Task: estimate the r2SCAN+rVV10 result for Be$_{2}$(BH$_{4}$)F$_{3}$ (P2$_{1}$, #4).
Answer: cell volume per atom 9.8 Å³/atom

Q: What does r2SCAN give for BaTe$_{2}$O$_{7}$ (Imma, #74)?
A: The cell volume per atom is 14.6 Å³/atom.

Task: estimate the PBE result for Cs$_{2}$NaVS$_{4}$ (Fddd, #70).
Answer: cell volume per atom 35.5 Å³/atom

Q: What does r2SCAN+rVV10 give for BaFeCu$_{5}$Sb$_{2}$ (P4/mmm, #123)?
A: The cell volume per atom is 19.1 Å³/atom.

Task: estimate the r2SCAN+U result for Mn$_{2}$V$_{4}$O$_{13}$ (C2/m, #12).
Answer: cell volume per atom 12.3 Å³/atom

Q: What does r2SCAN give for BaNiP$_{2}$ (Cmcm, #63)?
A: The cell volume per atom is 24.8 Å³/atom.

Task: estimate the r2SCAN+U+rVV10 result for AlCrCl$_{6}$ (R3, #146).
Answer: cell volume per atom 22.1 Å³/atom

Task: estimate the PBE result for CsRhSb (P4/nmm, #129).
Answer: cell volume per atom 38.7 Å³/atom

Measurements on Li2SiO3 (Cmc21) find a volume of 9.83 Å³/atom (298 K, diffraction).
Q: What does HSE06 give for Li2SiO3 (Cmc21)?
A: The cell volume per atom is 9.8 Å³/atom.

Q: What does HSE06 give for Ba$_{2}$NiUO$_{6}$ (Fm-3m, #225)?
A: The cell volume per atom is 14.5 Å³/atom.

Task: estimate the r2SCAN+rVV10 result for K2PbCuCl6 (P21/c).
Answer: cell volume per atom 26.3 Å³/atom

Task: estimate the r2SCAN result for Ca$_{6}$HgPoO$_{2}$ (Fm-3m, #225).
Answer: cell volume per atom 22.7 Å³/atom